DFT results

KMgAs in #129 was studied in DFT-LDA, where its me* equals 0.14 mₑ.
zinc-blende InP (-1.5% equibiaxial strain in (001), other strain components zero) was studied in GGA-PBEsol, where its ⟨dNN⟩ equals 2.521 Å, its shortest In–neighbor distance in the first coordination shell equals 2.521 Å and its maximum first-shell In–neighbour separation r_max equals 2.521 Å.
RuSe₂ in #58 was studied in PET-OMat-S+D3(BJ) (machine-learned potential), where its formation energy per atom equals -0.45 eV/atom. As measured, RuSe2 (Pa-3) has a formation enthalpy of -160 kJ/mol, or -0.56 eV per atom (at 298 K, from decomposition pressures).
fluorite-type PtGa2 in Fm-3m (+1.12% shear strain between [110] and [001]) was studied in GGA-PBEsol, where its mean density of states in a window of roughly ±0.2 eV centred on EF equals 0.383 states/eV per atom, its mean magnitude of the group velocity on the Fermi surface equals 10.51 10⁵ m/s, its ħω_p (directional average) equals 8.271 eV, its product of resistivity and electron mean free path, averaged over directions equals 8.089 10⁻¹⁶ Ω m², its strain energy Es equals 0.226 meV per atom and its shearing stress equals 0.367 GPa.